{"formula": "beta-tin Si", "sg": "I41/amd", "xc": "PET-OMAD-S (machine-learned potential)", "shear modulus (Hill average) [GPa]": 46.22, "Young's modulus (Hill average) [GPa]": 121.8, "elastic constant C11 [GPa]": 160.2, "elastic constant C12 [GPa]": 118.8, "elastic constant C13 [GPa]": 71.46, "elastic constant C33 [GPa]": 165.9, "experimental value": "Si (Fd-3m): shear modulus = 68.1 GPa (treated as isotropic solid), Young's modulus = 165 GPa"}
{"formula": "GeRuTa", "sg": "P4/nmm, #129", "xc": "PET-MAD-S 1.6 (machine-learned potential)", "shear modulus (Hill average) [GPa]": 95.84, "Young's modulus (Hill average) [GPa]": 243.9, "elastic constant C11 [GPa]": 259.8, "elastic constant C12 [GPa]": 91.57, "elastic constant C13 [GPa]": 144.4, "elastic constant C33 [GPa]": 390.6}
{"formula": "BiCaNSr2", "sg": "P4/mmm, #123", "xc": "PBEsol", "shear modulus (Hill average) [GPa]": 42.19, "Young's modulus (Hill average) [GPa]": 99.14, "highest zone-centre vibration of the computed cell [cm⁻¹]": 386.5, "Poisson's ratio (Hill average)": 0.175, "longitudinal speed of sound in a polycrystal [km/s]": 4.387, "transverse speed of sound in a polycrystal [km/s]": 2.754}
{"formula": "CuTa2W", "sg": "P4/mmm, #123", "xc": "MACE-MPA-0 (machine-learned potential)", "shear modulus (Hill average) [GPa]": 77.55, "Young's modulus (Hill average) [GPa]": 207.8, "elastic constant C11 [GPa]": 329.2, "elastic constant C12 [GPa]": 183.4, "elastic constant C13 [GPa]": 161.3, "elastic constant C33 [GPa]": 288.4}
{"formula": "zinc-blende gallium antimonide", "case": "(001) in-plane biaxial strain of -2.4%", "xc": "PBEsol", "shear modulus (Hill average) [GPa]": 31.06, "Young's modulus (Hill average) [GPa]": 79.20, "energy relative to the unstrained cell [meV/atom]": 9.432, "mean in-plane stress, positive in tension [GPa]": -2.217, "Poisson's ratio (Hill average)": 0.275, "longitudinal speed of sound in a polycrystal [km/s]": 4.180, "experimental value": "unstrained GaSb (F-43m): shear modulus = 34.2 GPa (isotropic average of measured elastic constants), longitudinal speed of sound = 4.3 km/s; unstrained GaSb (zincblende, F-43m): Young's modulus = 88 GPa (isotropic polycrystal average), Poisson's ratio = 0.31"}
{"formula": "CaPb3", "sg": "Pm-3m, #221", "xc": "PBEsol", "shear modulus (Hill average) [GPa]": 18.88, "Young's modulus (Hill average) [GPa]": 49.51, "elastic constant C11 [GPa]": 62.10, "elastic constant C12 [GPa]": 34.47, "elastic constant C44 [GPa]": 23.28, "Poisson's ratio (Hill average)": 0.311}
{"formula": "C54 titanium disilicide", "xc": "PET-OMAD-S (machine-learned potential)", "shear modulus (Hill average) [GPa]": 101.8, "Young's modulus (Hill average) [GPa]": 245.2, "Poisson's ratio (Hill average)": 0.204, "longitudinal speed of sound in a polycrystal [km/s]": 8.099, "transverse speed of sound in a polycrystal [km/s]": 4.937, "elastic Debye temperature [K]": 677.0, "experimental value": "shear modulus = 116.9 GPa (single crystal, Hill average of Nakamura's measured elastic constants), Young's modulus = 260 GPa, Poisson's ratio = 0.24, longitudinal speed of sound = 8.629 km/s (single crystal, Hill average of Nakamura's measured single-crystal elastic constants), transverse speed of sound = 5.345 km/s (single crystal, Hill average of Nakamura's measured single-crystal elastic constants), Debye temperature = 727 K (single crystal, from elastic constants, Hill average of Nakamura's measured single-crystal elastic constants)"}
{"formula": "Al6N5P", "sg": "P31m, #157", "xc": "PBEsol", "shear modulus (Hill average) [GPa]": 96.29, "Young's modulus (Hill average) [GPa]": 243.5, "highest zone-centre vibration of the computed cell [cm⁻¹]": 718.7, "energy of mixing from AlN and AlP in the P63mc structure [meV/atom]": 115.8, "Poisson's ratio (Hill average)": 0.264, "longitudinal speed of sound in a polycrystal [km/s]": 9.841}
{"formula": "NiAgCu2", "sg": "I4/mmm", "xc": "MACE-MPA-0 (machine-learned potential)", "shear modulus (Hill average) [GPa]": 44.03, "Young's modulus (Hill average) [GPa]": 118.7, "elastic constant C11 [GPa]": 156.2, "elastic constant C12 [GPa]": 115.4, "elastic constant C13 [GPa]": 116.6, "elastic constant C33 [GPa]": 164.9}
{"formula": "ordered Si0.5Ge0.5", "sg": "P-6m2, #187", "case": "(10-10) in-plane biaxial strain of -2.4%", "xc": "PBEsol", "shear modulus (Hill average) [GPa]": 52.62, "Young's modulus (Hill average) [GPa]": 133.2, "energy relative to the unstrained cell [meV/atom]": 14.97, "mean in-plane stress, positive in tension [GPa]": -4.777, "Poisson's ratio (Hill average)": 0.265, "longitudinal speed of sound in a polycrystal [km/s]": 6.352}
{"formula": "niobium iron antimonide half-Heusler", "xc": "PBEsol", "shear modulus (Hill average) [GPa]": 87.22, "Young's modulus (Hill average) [GPa]": 225.9, "elastic constant C11 [GPa]": 341.9, "elastic constant C12 [GPa]": 105.0, "elastic constant C44 [GPa]": 70.94, "Poisson's ratio (Hill average)": 0.295}
{"formula": "ordered InSb0.25As0.75", "sg": "P-43m, #215", "xc": "PBEsol", "shear modulus (Hill average) [GPa]": 23.61, "Young's modulus (Hill average) [GPa]": 61.42, "highest zone-centre vibration of the computed cell [cm⁻¹]": 200.9, "energy of mixing from InAs and InSb in the F-43m structure [meV/atom]": 17.14, "Poisson's ratio (Hill average)": 0.301, "Vickers hardness (empirical estimate) [GPa]": 3.565}
{"formula": "FeSi-type cobalt monosilicide", "xc": "PET-OMAD-S (machine-learned potential)", "shear modulus (Hill average) [GPa]": 120.0, "Young's modulus (Hill average) [GPa]": 305.9, "elastic constant C11 [GPa]": 380.4, "elastic constant C12 [GPa]": 148.9, "elastic constant C44 [GPa]": 122.9, "Poisson's ratio (Hill average)": 0.275, "experimental value": "C11 = 345.3 GPa (single crystal, 300 K), C12 = 131.3 GPa (single crystal, 300 K), C44 = 118.5 GPa (single crystal, 6.5 K, sound velocities)"}
{"formula": "CN2VZr2", "sg": "I4mm, #107", "xc": "MACE-MPA-0 (machine-learned potential)", "shear modulus (Hill average) [GPa]": 133.7, "Young's modulus (Hill average) [GPa]": 336.7, "elastic constant C11 [GPa]": 415.5, "elastic constant C12 [GPa]": 148.2, "elastic constant C13 [GPa]": 125.4, "elastic constant C33 [GPa]": 471.7}
{"formula": "w-aluminum nitride", "xc": "PET-OMAD-S (machine-learned potential)", "shear modulus (Hill average) [GPa]": 117.0, "Young's modulus (Hill average) [GPa]": 292.1, "elastic constant C11 [GPa]": 370.1, "elastic constant C12 [GPa]": 130.8, "elastic constant C13 [GPa]": 93.81, "elastic constant C33 [GPa]": 362.1, "experimental value": "shear modulus = 131 GPa, Young's modulus = 320 GPa (ceramic, hot isostatically pressed), C11 = 410 GPa (wurtzite, 300 K), C12 = 148.4 GPa (wurtzite), C13 = 99 GPa (wurtzite, 298 K), C33 = 390 GPa"}
{"formula": "Al2CuRh", "sg": "Fm-3m, #225", "xc": "PET-OMat-S (machine-learned potential)", "shear modulus (Hill average) [GPa]": 51.01, "Young's modulus (Hill average) [GPa]": 137.6, "elastic constant C11 [GPa]": 178.8, "elastic constant C12 [GPa]": 138.0, "elastic constant C44 [GPa]": 92.58, "Poisson's ratio (Hill average)": 0.349}